DFT results

[PET-OMat-S (machine-learned potential)] rock-salt chromium(III) nitride (remark: not the ground state): bulk modulus B0 = 202 GPa; vs experiment: bulk modulus = 257 GPa (powder, 300 K, synchrotron X-ray diffraction in a large-volume press)
[GFN1-xTB (tight binding)] GeSi₂ in P3̄m1, trigonal, +2% biaxial strain in the (0001) plane, other dimensions held (remark: without LO-TO splitting): highest-frequency Γ mode without LO–TO splitting = 400 cm^-1
[WC] VNbO₄ in P4̄m2, tetragonal: magnetization M = 0.33 Bohr magnetons per atom
[PBEsol] Zr₃Sn₃N₈ in R3̄m, rhombohedral: total (electronic + ionic) dielectric constant = 25.0
[PBE+D3(BJ)] BiVS₄ in P2/m, monoclinic: magnetization M = 0.02 Bohr magnetons per atom
[HSE06@PBE] ditantalum pentoxide in I4/mmm, tetragonal, at 20 GPa: theoretical band gap Eg = 3.45 eV; vs experiment: Ta2O5 (phase not stated): band gap = 4.0 eV (n-type)
[PBEsol] cubic perovskite caesium calcium fluoride: theoretical lowest direct band-gap energy E_dir = 7.157 eV
[PBEsol] TiTaSiGe in Pmm2, orthorhombic, +0.8% biaxial strain in the (010) plane: volume per atom = 15.6 Å³ per atom
[PBE] Pb₂TiSnO₆ in P4/mmm, tetragonal, P4/mmm order with 67% unlike pairs: volume per atom = 13.3 Å³ per atom
[PBE] SrIn2SbP in P63mc: ρ = 5.034 g/cm3, mean nearest-neighbour distance = 2.864 Å, a-axis lattice constant = 4.384 Å, length of lattice vector c = 18.63 Å, average distance from the Sr site to its 6 nearest neighbors = 3.253 Å
[GFN1-xTB (tight binding)] GeSi7 in Amm2, at 6 GPa: volume per atom = 21.0 Å³ per atom
[PBEsol] Ga₂Al₂SnO₈ in C2/m, monoclinic: theoretical band gap Eg = 2.70 eV
[PBE] SnSSe, freestanding sheet (remark: doubtful): ionization potential (IP) = 6.38 eV
[r²SCAN] TaNbO₄ in Cmmm, orthorhombic: volume per atom = 11.8 Å³ per atom
[PBE] TiNbGeSi3 in C222, on the lattice of TiZrGeSi3: theoretical band gap Eg = 0.00 eV
[PBEsol] La₆ZnAlC₂ in P4/mmm, tetragonal, on the lattice of La6ZnInC2: mean nearest-neighbour distance = 2.780 Å, average distance from the Al site to its 12 nearest neighbors = 3.631 Å